Computed values

Measurements on BN (F-43m) at ambient pressure find a volume of 5.91 Å³/atom (diffraction). PET-MAD-S 1.6 (machine-learned potential) predicts that zincblende BN (at 2 GPa) has an atomic volume of 5.8 Å3/atom.
revTPSS gives cubic double perovskite Cs2AgInBr6 an atomic volume of 33.9 Å3/atom.
GFN1-xTB (tight binding) gives Co4GeSi3 (#146) an atomic volume of 11.6 Å3/atom.
Measurements on KYS2 (R-3m) find a volume of 25.54 Å³/atom (293 K, diffraction). DFT-LDA gives KYS2 (R-3m) an atomic volume of 24.0 Å3/atom.
Measurements on unstrained CaO (Fm-3m) find a volume of 13.92 Å³/atom (300 K, diffraction). GGA-PBEsol gives rocksalt CaO (-1.5% uniaxial strain along [001]) an atomic volume of 13.4 Å3/atom.
Experimentally, unstrained SrS (Fm-3m) has a volume of 27.14 Å³/atom (diffraction). PET-OMAD-S (machine-learned potential) gives rock-salt SrS (Fm-3m) (+2.4% uniaxial strain along [111]) an atomic volume of 26.9 Å3/atom.
AM05 predicts that InAl2N3 (#119) has an atomic volume of 12.1 Å3/atom.
Measurements on Rb2SnCl6 (Fm-3m) at ambient pressure find a volume of 28.94 Å³/atom (diffraction). PET-OMat-S (machine-learned potential) gives vacancy-ordered double perovskite Rb2SnCl6 (at 0.5 GPa) an atomic volume of 30.3 Å3/atom.
PW91 gives Pt2Si3 (#164) an atomic volume of 16.4 Å3/atom.
Experimentally, MgO (Fm-3m) has a volume of 9.34 Å³/atom (diffraction). GGA-PBEsol gives MgO (Fm-3m) an atomic volume of 9.3 Å3/atom.
Experiment gives Rb2S (Fm-3m) at ambient pressure a volume of 37.31 Å³/atom (diffraction). GGA-PBEsol predicts that cubic Rb2S (at 2 GPa) has an atomic volume of 34.3 Å3/atom.
MACE-MPA-0 (machine-learned potential) predicts that WTiC2 (#115) has an atomic volume of 12.7 Å3/atom.
Experiment gives unstrained ZnSe (F-43m) a volume of 22.76 Å³/atom (diffraction). rSCAN gives zinc-blende ZnSe (F-43m) (-1% uniaxial strain along [001]) an atomic volume of 22.6 Å3/atom.
PET-OMAD-S (machine-learned potential) gives Heusler ZrCu2Al (Fm-3m) an atomic volume of 14.7 Å3/atom.
r²SCAN gives zincblende AlP an atomic volume of 20.6 Å3/atom.
revPBE gives ScAuC (#186) an atomic volume of 15.7 Å3/atom.